Computed values

DFT (PBE) predicts that Ga3AlPAs3 (Cm) has a cell volume per atom of 23.0 Å3/atom. r2SCAN meta-GGA predicts that KInHf2O6 (P4/mmm) (under an applied pressure of 5 GPa) has a cell volume per atom of 13.0 Å3/atom. r2SCAN meta-GGA gives Na2SrSiS4 (P-42c) a cell volume per atom of 25.9 Å3/atom. DFT (PBE) gives VTaNbC3 (P3m1) a cell volume per atom of 10.6 Å3/atom. revPBE predicts that fluorite-type cobalt disilicide (+0.5% (001) biaxial strain) has a cell volume per atom of 13.0 Å3/atom. In experiments on unstrained CoSi2 (Fm-3m), the volume is 12.87 Å³/atom (diffraction). MACE-MPA-0 (machine-learned potential) gives HfTa2MoC4 (R3m) (-1.5% uniaxial strain along [1-100]) a cell volume per atom of 11.2 Å3/atom. MACE-MPA-0 (machine-learned potential) gives rhombohedral perovskite lanthanum gallate (+0.75% (0001) biaxial strain) a cell volume per atom of 12.2 Å3/atom. As measured, unstrained LaGaO3 (R-3c) has a volume of 11.91 Å³/atom (diffraction). SevenNet-0 (machine-learned potential) predicts that Ni2AlAs (Pmc21) (+2% (100) biaxial strain) has a cell volume per atom of 13.5 Å3/atom. PET-OMAD-S (machine-learned potential) predicts that Mg2YCSb (P4/mmm) has a cell volume per atom of 19.3 Å3/atom. DFT (PBEsol) gives Sn9Si7 (Cm) a cell volume per atom of 27.8 Å3/atom. DFT (PBE) gives W3Mo3B2P2 (Amm2) (+1% (001) biaxial strain) a cell volume per atom of 13.2 Å3/atom. PET-MAD-S 1.6 (machine-learned potential) predicts that Ga2Al5P2As5 (R3m) (-4.5% uniaxial strain along [1-100]) has a cell volume per atom of 21.7 Å3/atom. SevenNet-0 (machine-learned potential) predicts that LaTaO2S2 (R-3m) has a cell volume per atom of 16.7 Å3/atom. MACE-MPA-0 (machine-learned potential) predicts that TiSi6C7 (R3m) (-0.75% (0001) biaxial strain) has a cell volume per atom of 10.8 Å3/atom. DFT (PBEsol) gives NbFeP (F-43m) a cell volume per atom of 13.9 Å3/atom. DFT (PBE) gives ScHf2Nb (Pmm2) a cell volume per atom of 21.6 Å3/atom. PET-OMat-S (machine-learned potential) predicts that Zr2Ti2Pt3Si5 (C2) has a cell volume per atom of 16.3 Å3/atom. EAM (force field) predicts that Fe3CoNi8 (Pmmm) has a cell volume per atom of 11.1 Å3/atom. PET-OMat-S (machine-learned potential) predicts that HfZrN (Pm) (-0.75% (001) biaxial strain) has a cell volume per atom of 15.8 Å3/atom. GFN1-xTB (tight binding) predicts that Al3P2As (Cm) has a cell volume per atom of 21.4 Å3/atom. DFT (PBE) predicts that PtCoGeSi (Pmc21) (uniaxial strain ε = -4.5% along [100]) has a cell volume per atom of 14.2 Å3/atom. PET-OMAD-S (machine-learned potential) gives Ta3Nb3Ge2 (R32) a cell volume per atom of 16.7 Å3/atom. DFT (PBEsol) predicts that Y2ScGaN4 (R3m) has a cell volume per atom of 12.3 Å3/atom. PET-OMat-S (machine-learned potential) gives LuSbAs (C2) (uniaxial strain ε = +1.5% along [010]) a cell volume per atom of 24.3 Å3/atom. MACE-MPA-0 (machine-learned potential) gives Sr2SCl2 (Ibam) a cell volume per atom of 34.6 Å3/atom. WC predicts that ZrLi (Pm-3m) has a cell volume per atom of 18.4 Å3/atom. DFT (PBE) predicts that GeSiO4 (C2) (-1.6% (001) biaxial strain) has a cell volume per atom of 15.5 Å3/atom. DFT (PBEsol) gives GeSi2 (P-3m1) (-1.2% biaxial strain in the (0001) plane) a cell volume per atom of 20.6 Å3/atom. DFT (PBE) predicts that Co4HfZrSi4 (C2/m) has a cell volume per atom of 13.4 Å3/atom. DFT (PBEsol) gives Na2SbNbO6 (P4/mmm) a cell volume per atom of 12.2 Å3/atom. DFT (PBEsol) predicts that Co3CuIn2 (P-6m2) (under an applied pressure of 12 GPa) has a cell volume per atom of 12.8 Å3/atom. rev-vdW-DF2 predicts that ScGe2SbTe5 (P3m1) has a cell volume per atom of 29.2 Å3/atom.